Li2W2O7 (P-1): calculated and measured properties

Static dielectric constant. Calculations give 9.34 with r2SCAN meta-GGA and 9.3 with HSE06 hybrid DFT. Experiment gives 12.2 (polycrystal, 94.1% dense, microwave measurement at 9.8 GHz).

Highest zone-center phonon (calculated without LO-TO splitting). Calculations give 981 cm⁻¹ with r2SCAN meta-GGA and 1010 cm⁻¹ with HSE06 hybrid DFT. In the lab it is 966 cm⁻¹ (powder, Raman spectroscopy).

Band gap. Calculations give 5.71 eV with GLLB-SC, 4.06 eV with r2SCAN meta-GGA, 4.02 eV with r²SCAN+rVV10, 4.18 eV with r²SCAN+U, 5.96 eV with GW (G0W0@r²SCAN), 6.48 eV with DD-r²SCANH with spin-orbit coupling, 3.50 eV with DFT-LDA, 5.33 eV with HSE06@PBE, 3.55 eV with optB88-vdW, 4.52 eV with TASK, 3.54 eV with GGA-PBEsol and 5.13 eV with HSE06 hybrid DFT. Measurements give 4.03 eV (powder, UV-Vis diffuse reflectance).

Volume. Calculations give 12.42 Å³/atom with optB88-vdW, 12.35 Å³/atom with GGA-PBEsol, 12.13 Å³/atom with r²SCAN+rVV10, 12.45 Å³/atom with HSE06 hybrid DFT, 12.36 Å³/atom with r²SCAN+U, 12.36 Å³/atom with r2SCAN meta-GGA and 13.05 Å³/atom with PET-OMat-S (machine-learned potential). In the lab it is 12.26 Å³/atom (diffraction).